Calculated properties

- In₄TeSe₂S (space group P3m1, No. 156), Bi_{S}, 1 of 4 replaced: r2SCAN meta-GGA (remark: doubtful: the moment doesn't fit the electron count, so bands are partly filled on this k-mesh) total magnetic moment per cell 0.778 μ_B, maximum atom-resolved spin moment 0.166 μ_B
- TiSeS (space group P3̄m1, No. 164), Cl_{S}, 1 of 8 replaced: PBE+D3(BJ) (remark: doubtful) density of states within about 0.4 eV of the Fermi energy 0.361 states/eV per atom
- Ni₄Mn (space group I4/mmm, No. 139): MEAM (force field) G_H 77.77 GPa, E_VRH 203.2 GPa, c11 304.8 GPa, c12 78.97 GPa, c13 142.4 GPa, c33 238.8 GPa; vs experimental value: Ni4Mn (alloy, Fm-3m): Young's modulus 191 GPa (nanoindentation)
- In₂AgNa₃ (space group Fd3̄m, No. 227), Au_{Ag}, 1 of 4 replaced: r2SCAN+D4 (remark: doubtful: it includes the strain energy of another functional's geometry) substitution energy E_sub -0.66 eV
- tetragonal tin(II) oxide, two-dimensional (2D) nanosheet, 1L: rev-vdW-DF2 cleavage energy 0.41 J/m^2
- AlGa₃InP₄As (space group Cm, No. 8): GFN1-xTB (tight binding) transverse wave speed c_T in a polycrystalline solid 2.970 km s⁻¹, Debye temperature derived from elastic moduli 347.4 K
- Cr₂TiSi₆(0 0 1) surface (space group C222, No. 21), 12.7 Å thick film: DFT-LDA (remark: doubtful) density of states within about 0.2 eV of the Fermi energy 0.601 states/eV per atom
- AlInAsSb (space group R3m, No. 160), Si_{As}, 25% Si substitution: DFT-LDA density of states within about 0.4 eV of the Fermi energy 0.454 states/eV per atom
- BAlSb₂(112̄0) surface (space group R3m, No. 160), 6.1 Å thick film: r2SCAN meta-GGA density of states within about 0.2 eV of the Fermi energy 0.154 states/eV per atom
- Mo₂W (space group P3̄m1, No. 164), Cr_{W}, 16.7% Cr substitution: LAK density of states within about 0.4 eV of the Fermi energy 0.507 states/eV per atom
- boron nitride, neutral Vac_{N} in a sheet, supercell of 32 atoms at an in-plane biaxial strain of +1.6%: DFT (PBEsol) total magnetic moment per cell 1 μ_B, maximum atom-resolved spin moment 0.047 μ_B
- Bi, (11-20) film, about 14 Å thick, with Ge for the outermost Bi: DFT (PBEsol) (remark: doubtful) electron work function 4.42 eV